1. orthorhombic SrZnSiSe4 in Ama2, #40: r2SCAN atomic volume 26.6 Å^3/atom
2. orthorhombic CuSi4P3 in Pmm2, #25: r2SCAN atomic volume 18.4 Å^3/atom
3. tetragonal BiOI: r2SCAN atomic volume 25.7 Å^3/atom [experimental value: volume = 24.16 Å³/atom (diffraction)]
4. TlCu2I3 in Cmcm: r2SCAN+rVV10 atomic volume 31.3 Å^3/atom
5. monoclinic TlAgSb2Te4 in C2/m, #12: r2SCAN atomic volume 31.2 Å^3/atom
6. LiPt2 in Fd-3m: r2SCAN atomic volume 16.7 Å^3/atom [experimental value: volume = 18.29 Å³/atom (diffraction)]
7. tetragonal SrPdH in P4/mmm, #123: r2SCAN atomic volume 17.7 Å^3/atom
8. monoclinic LiAlAs2O7 in C2, #5: r2SCAN+rVV10 atomic volume 10.7 Å^3/atom
9. K2TlAsS3 in P213: r2SCAN+rVV10 atomic volume 28.4 Å^3/atom
10. monoclinic RbTlBi2S4 in C2, #5: r2SCAN atomic volume 31.5 Å^3/atom
11. hexagonal Y2AsTe in P63/mmc, #194: r2SCAN atomic volume 27.0 Å^3/atom
12. monoclinic Tl2Cu2Sn3Se8 in C2/m, #12: r2SCAN atomic volume 28.0 Å^3/atom
13. hexagonal Tl3BO3 in P63/m, #176: r2SCAN+rVV10 atomic volume 19.3 Å^3/atom [experimental value: volume = 20.09 Å³/atom (diffraction)]
14. trigonal BiSnTe in P3m1, #156: r2SCAN+rVV10 atomic volume 31.3 Å^3/atom
15. monoclinic CsBiF4 in P21/c, #14: rev-vdW-DF2 atomic volume 18.1 Å^3/atom
16. trigonal Rb2HfF6 in P-3m1, #164: HSE06 atomic volume 18.1 Å^3/atom [experimental value: volume = 17.43 Å³/atom (diffraction)]
17. orthorhombic LiAu2I3 in Fmmm, #69: r2SCAN+rVV10 atomic volume 31.6 Å^3/atom
18. rhombohedral ScRh3Ir2 in R-3m, #166: r2SCAN atomic volume 14.5 Å^3/atom
19. tetragonal MgIr4Al3 in P4/mmm, #123, non-spin-polarized: r2SCAN atomic volume 13.7 Å^3/atom
20. tetragonal ScMoSi in P4/nmm, #129: PBEsol atomic volume 16.8 Å^3/atom
21. trigonal Rb2C6H in P-3m1, #164: r2SCAN+rVV10 atomic volume 15.8 Å^3/atom
22. BaI2 in P-62m: r2SCAN+rVV10 atomic volume 41.4 Å^3/atom [experimental value: BaI2 (Pnma): volume = 42.18 Å³/atom (diffraction)]
23. monoclinic In2P2O7 in P21/c, #14: r2SCAN atomic volume 14.7 Å^3/atom [experimental value: volume = 14.54 Å³/atom (diffraction)]
24. CaRe2O8 in P4/nnc: HSE06 atomic volume 18.8 Å^3/atom